MgZnO2 (R-3m), -1.2% biaxial strain in the (0001) plane; DFT-PBEsol (remark: without LO-TO splitting); highest phonon wavenumber at q = 0 (without LO–TO splitting): 546 1/cm
monoclinic Ga₅AlN₆ (Cm); GFN1-xTB (tight binding); Debye temperature Θ_D from the average sound velocity: 459.0 K
tetragonal Ta₄NBr (P4mm); SCAN (remark: doubtful: the k-mesh, or the interpolation on it, may be too coarse); density of states within about 0.2 eV of the Fermi energy: 0.568 states/eV per atom
anti-K2NiF4-type Ba₄Sb₂O, +3% uniaxial strain parallel to [110]; PBE+D3(BJ); cell volume per atom: 36 Å^3/atom; vs expt.: unstrained Ba4Sb2O (I4/mmm): volume 33.55 Å³/atom (diffraction)
orthorhombic SbI₄ (Imma); r²SCAN+rVV10 (remark: doubtful); density of states within about 0.4 eV of the Fermi energy: 0.677 states/eV per atom
tetragonal TiAu₂ (I4/mmm), biaxial ε_∥ = -0.8%, (001) plane; DFT-PBEsol (remark: without LO-TO splitting); highest phonon wavenumber at q = 0 (without LO–TO splitting): 228 1/cm
orthorhombic GeSc₂Te₄ (Fmmm); SevenNet-0 (machine-learned potential); energy relative to the I-4m2 ordering: 20.20 meV/atom
PtGe3Se3Te (P4/mmm), +2% uniaxial strain along [110]; DFT (LDA) (remark: doubtful); density of states within about 0.2 eV of the Fermi energy: 0.257 states/eV per atom
tetragonal Sr₂Ti₂Sb₂OF₂ (I4/mmm); DFT-r2SCAN; mass per unit volume: 5.315 g/cm3; average nearest-neighbour interatomic distance: 2.428 Å; lattice parameter a: 4.105 Å; lattice parameter c: 21.08 Å; average of the 4 shortest interatomic distances from the Sb site: 2.877 Å; vs expt.: a = 4.109 Å
rhombohedral AlInN₂ (R-3m); LAK; cell volume per atom: 11 Å^3/atom
rhombohedral Ta₃Co₈Al (R3m); PW91 (remark: doubtful: the result may have an error that comes from the set-up or the analysis); spin polarization near the Fermi level: -11.60 %; largest atomic spin magnetic moment: 0.287 μ_B
rhombohedral MgZnGaAl₃O₈ (R3m), biaxial ε_∥ = -0.8%, (0001) plane; DFT-PBEsol; theoretical minimum vertical band gap: 3.938 eV
hexagonal AlB₅N₆ (P-6m2); PBE+D3(BJ); cell volume per atom: 10 Å^3/atom
InP; rSCAN; modulus of rigidity (Hill average): 35.05 GPa; isotropic Young's modulus in the Voigt–Reuss–Hill (VRH) scheme: 89.85 GPa; stiffness matrix element C11: 98.89 GPa; stiffness matrix element C12: 53.48 GPa; stiffness matrix element C44: 46.90 GPa; vs expt.: shear modulus 34.3 GPa (isotropic average of measured elastic constants), Young's modulus 89 GPa, C11 101 GPa, C12 57.6 GPa (single crystal, 298 K), C44 45.6 GPa
NaLiMn3O6 (C2); DFT-PBEsol; cell volume per atom: 10 Å^3/atom
TiNbCo4 (R-3m), +2.25% shear strain between [1-100] and [0001]; DFT-PBEsol; density of states within about 0.4 eV of the Fermi energy: 1.415 states/eV per atom; strain-induced change in total energy: 2.144 meV/atom; shear component of the stress tensor: 2.524 GPa